DFT results

compound & symmetry & system & functional & remark & maximum zone-center phonon frequency (no LO-TO splitting) [cm^-1] & measured \\
\hline
rhombohedral GeBiSbS₄ & R3m, No. 160 & - & rVV10 & without LO-TO splitting & 270 & - \\
ScBa2BiO6 & P4/mmm & - & MACE-MPA-0 (machine-learned potential) & without LO-TO splitting & 567 & - \\
cubic antiperovskite Ca₃PbO & - & -1% strain applied along the [110] axis & PBEsol & without LO-TO splitting & 294 & - \\
cubic CsPbBr₃ & Pm-3m, No. 221 & under +5.4% shear between [001] and [110] & PBEsol & without LO-TO splitting & 95 & - \\
tetragonal SrZnAsF & P4/nmm, No. 129 & - & PBEsol & without LO-TO splitting & 292 & - \\
rhombohedral LuGaAl₂O₆ & R3, No. 146 & - & MACE-MPA-0 (machine-learned potential) & without LO-TO splitting & 698 & - \\
MoSe₂ & - & freestanding sheet, in-plane uniaxial ε = +2.4%, ⊥ shortest lattice translation, other dimensions kept constant & Stillinger-Weber (force field) & without LO-TO splitting & 404 & - \\
monoclinic Sc₂GeSiO₇ & Cm, No. 8 & - & MACE-MPA-0 (machine-learned potential) & without LO-TO splitting & 1013 & - \\
rhombohedral ordered Al₀.₅In₀.₅N & R-3m, No. 166 & - & LDA & without LO-TO splitting & 623 & - \\
LiSbSe₂ & - & freestanding sheet & MACE-MPA-0+D3(BJ) (machine-learned potential) & without LO-TO splitting & 256 & - \\
GeBiSbTe₄ & - & freestanding sheet, biaxially strained in plane by -2% & PET-OMAD-S (machine-learned potential) & without LO-TO splitting & 184 & - \\
tetragonal HfTiSi₂O₈ & I-4m2, No. 119 & - & PBE & without LO-TO splitting & 1024 & - \\
cubic InN & - & - & PET-OMat-S (machine-learned potential) & without LO-TO splitting & 434 & InN (F-43m): highest zone-centre phonon = 457 cm⁻¹ (film, Raman scattering) \\
WMo & Cmmm & - & LDA & without LO-TO splitting & 257 & - \\
Sb₂Te₃ & - & freestanding sheet & r2SCAN & without LO-TO splitting & 175 & - \\
CaF2-type CoSi₂ & - & - & vdW-DF & without LO-TO splitting & 306 & - \\
cubic TaAl₂ & Fm-3m, No. 225 & - & PET-OMat-S (machine-learned potential) & without LO-TO splitting & 248 & - \\
YAlN2 & P-6m2 & - & PET-OMat-S (machine-learned potential) & without LO-TO splitting & 639 & - \\
TiNbO4 & I41md & - & PET-OMat-S (machine-learned potential) & without LO-TO splitting & 630 & - \\
In2GaN3 & P-3m1 & +2.25% biaxial strain in the (10-10) plane, other dimensions held & LDA & without LO-TO splitting & 538 & - \\
CaHfS3 & P3m1 & on the lattice of SrHfS3 & PET-MAD-S 1.6 (machine-learned potential) & without LO-TO splitting & 320 & - \\
monoclinic W₂MoSi₆ & C2/m, No. 12 & - & MACE-MPA-0 (machine-learned potential) & without LO-TO splitting & 399 & - \\
trigonal Sc₃InGa₂N₆ & P3m1, No. 156 & - & r2SCAN & without LO-TO splitting & 678 & - \\
SnGeSb4Te8 & Cm & - & SevenNet-0 (machine-learned potential) & without LO-TO splitting & 146 & - \\